HSE12 run on GaFeMn2 (Fm-3m) finished: calculated band gap = 0.0 eV
DFT-HSE06 run on Y2SiSe (1 1 0) surface (I41/amd), 8.1 Å thin film finished: calculated band gap = 0.0 eV
DFT-HSE06 run on La4AsPTe2 (Pmm2) finished: calculated band gap = 0.0 eV
r²SCAN+rVV10 run on AlCo5MoTa (Amm2) finished: calculated band gap = 0.0 eV
HSE03 run on Ag3PdSc4 (P4/mmm) finished: calculated band gap = 0.0 eV
DFT-HSE06 run on AlV4Se8 (F-43m) (remark: doubtful) finished: calculated band gap = 0.5 eV
DFT-r2SCAN run on HgMgS2 (0 1 0) surface (Pna21), 8.1 Å thin film finished: calculated band gap = 2.4 eV
DFT (LDA) run on Cu6Pt (R-3) finished: calculated band gap = 0.0 eV
PBEsol+D3(BJ) run on AuCuRb10O4Te2 (I4/mmm) finished: calculated band gap = 1.1 eV
DFT-r2SCAN run on Ti4GaGeN2 (P-6m2) finished: calculated band gap = 0.0 eV
BEEF-vdW run on C1b RhMnSb finished: calculated band gap = 0.0 eV
PBEsol+DMFT run on SnZn2Co2Ge (Amm2) finished: calculated band gap = 0.0 eV
DFT-PBEsol run on WP (P-6m2) finished: calculated band gap = 0.0 eV; vs experimental value: WP (Pnma): band gap = 0 eV (a metal, no gap)
v2-sregTM run on SnTaSe2 (11-20) surface (P63/mmc), 8.5 Å thin film finished: calculated band gap = 0.0 eV
HISS run on AlIn4PSb4 (1 0 0) surface (Imm2), 6.7 Å thin film finished: calculated band gap = 1.0 eV
rev-vdW-DF2 run on Ti4NbGe3 (I4/mcm), (101) surface, 11.3 Å film finished: calculated band gap = 0.0 eV
DFT-HSE06 run on NiPdCo4 (1 1 0) surface (Amm2), 4.3 Å thin film finished: calculated band gap = 0.0 eV
DFT-r2SCAN run on bcc V (10-10) surface, 11.1 Å thin film finished: calculated band gap = 0.0 eV; vs experimental value: bulk V (Im-3m): band gap = 0 eV (a metal, no gap)
r²SCAN+SOC run on KIrS2 (R3m), (11-20) surface, 12.9 Å film finished: calculated band gap = 0.6 eV
MS-B86bl run on W3V3N4 (1 1 0) surface (P4mm), 6.1 Å thin film finished: calculated band gap = 0.0 eV
DFT-HSE06 run on Sn2Al3PtCa3 (10-10) surface (P-62m), 12.5 Å thin film finished: calculated band gap = 0.0 eV
DFT-HSE06 run on UPtGe (Imm2) finished: calculated band gap = 0.0 eV
HSE12 run on Co4ZrHf5Sc4 (P1) finished: calculated band gap = 0.0 eV
HSEsol run on NiHfSb (Pmma) finished: calculated band gap = 0.0 eV
HSEsol run on Au2CaBa (Fm-3m) finished: calculated band gap = 0.0 eV
HISS run on Ga4NiCo2Ir (11-20) surface (R-3m), 6.2 Å thin film finished: calculated band gap = 0.0 eV
PBEsol+DMFT run on Co2Fe3MnSi2 (P-4m2) finished: calculated band gap = 0.0 eV
DFT-HSE06 run on SnCu2In2 (0 0 1) surface (C2/c), 8.6 Å thin film finished: calculated band gap = 0.0 eV
DFT-HSE06 run on NiAs-type CuSn finished: calculated band gap = 0.0 eV
WC run on CuNb2Si2 (Immm) finished: calculated band gap = 0.0 eV
DFT-HSE06 run on AlGaZn2Ca (1 0 0) surface (I-4m2), 4.1 Å thin film finished: calculated band gap = 0.0 eV
optB88-vdW run on W6Nb (C2/m) finished: calculated band gap = 0.0 eV